Computed values

With r2SCAN, we obtain for LiNdP4N8 (Pnma) (remark: 4f levels left out) a hydrostatic pressure coefficient of the energy gap of 22.8 meV/GPa, a computed band-gap deformation potential dE_g/d ln V of -3.72 eV, a computed V(∂E_g^dir/∂V) of -3.07 eV and an inverse volume compressibility of 163 GPa. Calculations on Ni₂O(SO₄) (I4₁/amd) with r2SCAN+U yield a hydrostatic pressure coefficient of the energy gap of -1.2 meV/GPa, a computed band-gap deformation potential dE_g/d ln V of 0.17 eV, a computed V(∂E_g^dir/∂V) of 0.17 eV, a logarithmic volume derivative of the magnetic moment of 0.05 and an inverse volume compressibility of 142 GPa. With r2SCAN+rVV10, we obtain for In2AlAsSe3 (Cm) a hydrostatic pressure coefficient of the energy gap of 84.4 meV/GPa, a computed band-gap deformation potential dE_g/d ln V of -3.16 eV, a computed V(∂E_g^dir/∂V) of -2.84 eV and an inverse volume compressibility of 37.5 GPa. With r2SCAN+rVV10, we obtain for Ca(OH)I (C2/m) a hydrostatic pressure coefficient of the energy gap of 164 meV/GPa, a computed band-gap deformation potential dE_g/d ln V of -4.94 eV, a computed V(∂E_g^dir/∂V) of -4.95 eV and an inverse volume compressibility of 30.2 GPa. Calculations on K3Sm(BO3)2 (Pnma) with r2SCAN (remark: 4f levels left out) yield a hydrostatic pressure coefficient of the energy gap of 110 meV/GPa, a computed band-gap deformation potential dE_g/d ln V of -6.57 eV, a computed V(∂E_g^dir/∂V) of -6.57 eV and an inverse volume compressibility of 59.8 GPa. Calculations on C₂H₃AgN₆O₂ (P2₁/c) with r2SCAN+rVV10 yield a hydrostatic pressure coefficient of the energy gap of -110 meV/GPa, a computed band-gap deformation potential dE_g/d ln V of 2.88 eV, a computed V(∂E_g^dir/∂V) of 2.62 eV and an inverse volume compressibility of 26.1 GPa. Calculations on MnWO4 (P21/c) with r2SCAN+U yield a hydrostatic pressure coefficient of the energy gap of -47.8 meV/GPa, a computed band-gap deformation potential dE_g/d ln V of 7.47 eV, a computed V(∂E_g^dir/∂V) of 7.37 eV, a logarithmic volume derivative of the magnetic moment of 0.19 and an inverse volume compressibility of 156 GPa. Measurements on MnWO4 (P2/c) find a bulk modulus of 131 GPa (single crystal, high-pressure single-crystal diffraction of Macavei and Schulz). With r2SCAN+rVV10, we obtain for Ba₂CaAl₂As₄ (C2/m) a hydrostatic pressure coefficient of the energy gap of -41.0 meV/GPa, a computed band-gap deformation potential dE_g/d ln V of 1.93 eV, a computed V(∂E_g^dir/∂V) of 1.92 eV and an inverse volume compressibility of 47.1 GPa. With r2SCAN, we obtain for NdGaO₃ (Pnma) (remark: 4f levels left out) a hydrostatic pressure coefficient of the energy gap of 66.2 meV/GPa, a computed band-gap deformation potential dE_g/d ln V of -12.3 eV, a computed V(∂E_g^dir/∂V) of -10.9 eV and an inverse volume compressibility of 185 GPa. As measured, it has a bulk modulus of 177 GPa (isothermal equation of state from diffraction to 8.1 GPa). Calculations on KHCl₂ (I4/mcm) with r2SCAN+rVV10 yield a hydrostatic pressure coefficient of the energy gap of 214 meV/GPa, a computed band-gap deformation potential dE_g/d ln V of -3.88 eV, a computed V(∂E_g^dir/∂V) of -3.83 eV and an inverse volume compressibility of 18.1 GPa. With r2SCAN, we obtain for Cu₆SnO₈ (Fm3̄m) a hydrostatic pressure coefficient of the energy gap of 2.5 meV/GPa, a computed band-gap deformation potential dE_g/d ln V of -0.38 eV, a computed V(∂E_g^dir/∂V) of -0.38 eV, a logarithmic volume derivative of the magnetic moment of 0.40 and an inverse volume compressibility of 151 GPa. Calculations on YBiSe₃ (R3m) with r2SCAN+rVV10 yield a hydrostatic pressure coefficient of the energy gap of -86.6 meV/GPa, a computed band-gap deformation potential dE_g/d ln V of 2.81 eV, a computed V(∂E_g^dir/∂V) of 2.81 eV and an inverse volume compressibility of 32.4 GPa. With r2SCAN, we obtain for Cu₂HfS₃ (C2/m) a hydrostatic pressure coefficient of the energy gap of -45.4 meV/GPa, a computed band-gap deformation potential dE_g/d ln V of 2.04 eV and an inverse volume compressibility of 44.8 GPa. Calculations on chalcopyrite MgGeAs₂ with r2SCAN yield a hydrostatic pressure coefficient of the energy gap of 101 meV/GPa, a computed band-gap deformation potential dE_g/d ln V of -5.98 eV, a computed V(∂E_g^dir/∂V) of -5.98 eV and an inverse volume compressibility of 59.4 GPa. Calculations on C₁₈H₁₂ClCu₂N₄O₂ (Ama2) with r2SCAN+rVV10 yield a hydrostatic pressure coefficient of the energy gap of 34.6 meV/GPa, a computed band-gap deformation potential dE_g/d ln V of -0.51 eV, a computed V(∂E_g^dir/∂V) of -0.51 eV and an inverse volume compressibility of 14.6 GPa. With r2SCAN, we obtain for Rb₄PbO₄ (P1̄) a hydrostatic pressure coefficient of the energy gap of 44.9 meV/GPa, a computed band-gap deformation potential dE_g/d ln V of -1.41 eV, a computed V(∂E_g^dir/∂V) of -1.41 eV and an inverse volume compressibility of 31.5 GPa. Calculations on C₆H₁₃O₃P (P2₁/m) with r2SCAN+rVV10 yield a hydrostatic pressure coefficient of the energy gap of 71.5 meV/GPa, a computed band-gap deformation potential dE_g/d ln V of -0.96 eV, a computed V(∂E_g^dir/∂V) of -1.72 eV and an inverse volume compressibility of 13.4 GPa. Calculations on Ni₂Fe₃W(PO₄)₆ (R3) with r2SCAN+U yield a hydrostatic pressure coefficient of the energy gap of 16.7 meV/GPa, a computed band-gap deformation potential dE_g/d ln V of -2.39 eV, a computed V(∂E_g^dir/∂V) of -2.52 eV, a logarithmic volume derivative of the magnetic moment of 0.04 and an inverse volume compressibility of 143 GPa. Calculations on Mg2MnO4 (Cmmm) with r2SCAN+U yield a hydrostatic pressure coefficient of the energy gap of 18.0 meV/GPa, a computed band-gap deformation potential dE_g/d ln V of -2.38 eV, a computed V(∂E_g^dir/∂V) of -1.61 eV, a logarithmic volume derivative of the magnetic moment of 0.30 and an inverse volume compressibility of 132 GPa. Calculations on BaTeO₄ (P2₁/c) with r2SCAN yield a hydrostatic pressure coefficient of the energy gap of 46.0 meV/GPa, a computed band-gap deformation potential dE_g/d ln V of -2.23 eV, a computed V(∂E_g^dir/∂V) of -2.23 eV and an inverse volume compressibility of 48.4 GPa. With r2SCAN, we obtain for KInAs₂O₇ (P1̄) a hydrostatic pressure coefficient of the energy gap of 24.9 meV/GPa, a computed band-gap deformation potential dE_g/d ln V of -0.95 eV, a computed V(∂E_g^dir/∂V) of -1.03 eV and an inverse volume compressibility of 38.0 GPa. Calculations on NiCoP4O12 (C2/c) with r2SCAN+U yield a hydrostatic pressure coefficient of the energy gap of -7.2 meV/GPa, a computed band-gap deformation potential dE_g/d ln V of 0.50 eV, a computed V(∂E_g^dir/∂V) of 0.42 eV, a logarithmic volume derivative of the magnetic moment of -0.01 and an inverse volume compressibility of 70.0 GPa. Calculations on YInSe3 (R3m) with r2SCAN+rVV10 yield a hydrostatic pressure coefficient of the energy gap of 117 meV/GPa, a computed band-gap deformation potential dE_g/d ln V of -4.07 eV, a computed V(∂E_g^dir/∂V) of -4.07 eV and an inverse volume compressibility of 34.7 GPa. With r2SCAN, we obtain for tetragonal Zn₂TiO₄ a hydrostatic pressure coefficient of the energy gap of -1.4 meV/GPa, a computed band-gap deformation potential dE_g/d ln V of 0.26 eV, a computed V(∂E_g^dir/∂V) of 0.29 eV and an inverse volume compressibility of 179 GPa. Experimentally, Zn2TiO4 (alloy, Fd-3m) has a bulk modulus of 162 GPa (synchrotron XRD in a diamond-anvil cell).